Simulation summary

crystal, symmetry, system, method, remark, result, expt.
Cs2BiSbO4, P1, -, PBE+D3, -, me* 1.04 m_0, -
monoclinic Sc₅InN₆, P2/m, -, SevenNet-l3i5+D3(BJ) (machine-learned potential), -, formation energy -1.73 eV per atom, -
monoclinic TaSSe, P2/m, -, PBE+D3(BJ), -, atomic volume 20.3 Å3/atom, -
tetragonal RbKBrI, P4/mmm, -, GW (G₀W₀@PBE), -, calculated minimum direct band gap 6.234 eV, -
tetragonal K₂OsI₅Br, I4mm, -, HSE06, -, magnetization M 0.22 μ_B/atom, -
EuSnN2, P3m1, +1.6% biaxial strain in the (0001) plane, GGA-PBEsol, doubtful, near-EF spin polarization 88.02 %, -
tetragonal RuNiAl₂, P4/mmm, -, LDA, -, atomic volume 12.3 Å3/atom, -
CsCl-type MgY, -, -, GGA-PBEsol, -, atomic volume 26.5 Å3/atom, volume = 27.20 Å³/atom (diffraction)
tetragonal Hf₂Nb₂TiC₅, I4mm, P = 8 GPa, GGA-PBEsol, -, density of states within about 0.2 eV of the Fermi energy 0.275 states/eV per atom, -
rhombohedral Li₂TaNbS₆, R3̄, -, PW91, -, density of states within about 0.2 eV of the Fermi energy 0.047 states/eV per atom, -
cubic MgCdCr₄Se₈, F4̄3m, ferromagnetic order, GGA-PBEsol, -, largest local magnetic moment (spin contribution) 2.800 μB, -
monoclinic K₂Bi₄S₇, C2/c, -, MS2, -, me* 0.95 m_0, -